CrSi2 (Cccm), treated as non-magnetic | r2SCAN meta-GGA | bulk modulus: 216 GPa [measured: CrSi2 (P6222): bulk modulus = 172 GPa (single crystal)]